Calculated properties

Measurements on Cu2GeTe3 (Imm2) find a = 4.212 Å (X-ray powder diffraction, on the paper's own axes). Measurements on unstrained Cu2GeTe3 (diamond type) find a density of 6.11 g/cm³ (calculated from lattice constant, X-ray). Cu2GeTe3 (space group Imm2, No. 44) ((010) in-plane biaxial strain of +2%) was studied in r2SCAN, where its unit-cell edge length a equals 4.373 angstrom, its b equals 12.49 angstrom, its c lattice constant equals 6.051 angstrom, its density equals 5.855 g cm⁻³, its mean distance to the closest neighbouring atom equals 2.590 angstrom and its minimum distance from Cu to its nearest neighbors equals 2.581 angstrom. Ba3GeO5 (space group P-43m, No. 215) was studied in BLYP, where its formation enthalpy equals -2.54 eV/atom. Within PBEsol, Na2LiSbS4 (space group P-42m, No. 111) (remark: without LO-TO splitting) is found to have a highest optical phonon frequency at Γ of 408 cm⁻¹. As measured, Fe (α, Im-3m) has a Young's modulus of 210 GPa (293 K). As measured, Fe (α, bcc, Im-3m) has a shear modulus of 84 GPa. hcp Fe (space group P63/mmc, No. 194) was studied in PET-OMAD-S (machine-learned potential), where its Voigt–Reuss–Hill shear modulus equals 175.6 GPa, its VRH-averaged elastic modulus E equals 442.4 GPa, its elastic constant C11 equals 555.7 GPa, its elastic constant C12 equals 183.9 GPa, its elastic constant C13 equals 173.1 GPa and its elastic constant C33 equals 588.4 GPa.